First-principles data

## monoclinic AlGaMgO4 (C2/m)
HSE06 results
calculated largest spacing between adjacent energy levels near the Fermi level: 5.610 eV
calculated electronic gap between occupied and empty levels: 5.610 eV

## tetragonal Ga2Te5 (I4/m)
HSE06 results
calculated largest spacing between adjacent energy levels near the Fermi level: 1.632 eV
calculated electronic gap between occupied and empty levels: 1.632 eV
experiment: Ga2Te5 (I4/m): smallest direct gap = 1.36 eV (film, optical absorption corrected for scattering)

## triclinic Co2Rb5O4 (P-1), Fe substituting for Co (Fe(Co)) (3-fold site), 1 out of 8
r²SCAN0 results
remark: doubtful
calculated largest spacing between adjacent energy levels near the Fermi level: 3.311 eV

## cubic ZrAg3KSe4 (P-43m), S substituting for Se (S(Se)), 1 out of 16
DD-PBE0 results
calculated largest spacing between adjacent energy levels near the Fermi level: 2.522 eV
calculated electronic gap between occupied and empty levels: 2.522 eV

## Mg3CdS4 (P-43m), Tl substituting for Cd, 1 in 8
HSE06 results
calculated largest spacing between adjacent energy levels near the Fermi level: 1.899 eV
calculated electronic gap between occupied and empty levels: 0.712 eV
net spin magnetization integrated over the cell: 1 μB
maximum local spin moment: 0.240 μB

## monoclinic AlGaIn6N8 (Cm)
r²SCAN+D3(BJ)-ATM results
calculated largest spacing between adjacent energy levels near the Fermi level: 0.583 eV
calculated electronic gap between occupied and empty levels: 0.583 eV

## rhombohedral Rb3SbF6 (R3)
AK13 results
calculated largest spacing between adjacent energy levels near the Fermi level: 5.754 eV
calculated electronic gap between occupied and empty levels: 5.754 eV

## orthorhombic Al3GaN3P (Amm2)
CAM-B3LYP results
calculated largest spacing between adjacent energy levels near the Fermi level: 3.205 eV
calculated electronic gap between occupied and empty levels: 3.205 eV

## tetragonal AcOBr (P4/nmm)
HSE06 results
calculated largest spacing between adjacent energy levels near the Fermi level: 5.349 eV
calculated electronic gap between occupied and empty levels: 5.349 eV

## orthorhombic PdRbCsS2 (Imm2), neutral Rb interstitial (Rb(i)), calculated in a cell of 35 atoms
HSE06 results
calculated largest spacing between adjacent energy levels near the Fermi level: 2.041 eV
calculated electronic gap between occupied and empty levels: 0.000 eV

## SrAl2Te4 (Cccm), Si substituting for Al, 1 in 8
PBEsol results
calculated largest spacing between adjacent energy levels near the Fermi level: 0.829 eV
calculated electronic gap between occupied and empty levels: 0.000 eV

## monoclinic Sb2AsS2 (C2/m), Al substituting for Sb (Al(Sb)) (3-fold site), 1 out of 12
HSE06+D3(BJ) results
calculated largest spacing between adjacent energy levels near the Fermi level: 0.737 eV
calculated electronic gap between occupied and empty levels: 0.737 eV